{"formula": "Ca2Pd2Pt2P3", "sg": "I-4m2", "case": "(110) surface", "xc": "DFT-r2SCAN", "E_vac − EF [eV]": 4.06}
{"formula": "orthorhombic CuPtSbS2", "sg": "Pnma", "case": "(100) face", "xc": "r²SCAN+rVV10", "E_vac − EF [eV]": 5.27}
{"formula": "Mn3FeS6", "sg": "R-3", "case": "(11-26) surface", "xc": "r²SCAN+rVV10", "E_vac − EF [eV]": 5.44}
{"formula": "TlSnTe2", "sg": "P-3m1", "case": "(10-12) surface", "xc": "r²SCAN+rVV10", "E_vac − EF [eV]": 4.61}
{"formula": "trigonal Sc3As2Se", "sg": "P-3m1", "case": "(01-13) face", "xc": "r²SCAN+rVV10", "E_vac − EF [eV]": 3.68}
{"formula": "hexagonal V2InN", "sg": "P63/mmc", "case": "(10-12) face", "xc": "DFT-PBEsol", "E_vac − EF [eV]": 3.87}
{"formula": "cubic ScTe", "sg": "Fm-3m", "case": "(100) face", "xc": "r²SCAN+rVV10", "E_vac − EF [eV]": 3.53}
{"formula": "orthorhombic FeSi2", "case": "(101) face, spin-restricted", "lab value": "FeSi2 (Cmce): work function 4.7 eV (film, ultraviolet photoelectron spectroscopy)", "xc": "DFT-r2SCAN", "E_vac − EF [eV]": 4.91}
{"formula": "rhombohedral Mg2RhZn3", "sg": "R-3m", "case": "(10-11) face", "xc": "DFT-r2SCAN", "E_vac − EF [eV]": 3.62}
{"formula": "beta-Mn-type W3Al2C", "case": "(210) face", "xc": "DFT-r2SCAN", "E_vac − EF [eV]": 4.43}
{"formula": "hcp Tm", "case": "(10-11) face", "lab value": "Tm (P63/mmc): work function 3.1 eV (polycrystal, experimental value quoted from Rare Earth Metals and Alloys)", "xc": "DFT-r2SCAN", "E_vac − EF [eV]": 3.27}
{"formula": "monoclinic Pd5B", "sg": "P21/c", "case": "(010) face", "xc": "DFT-r2SCAN", "E_vac − EF [eV]": 5.01}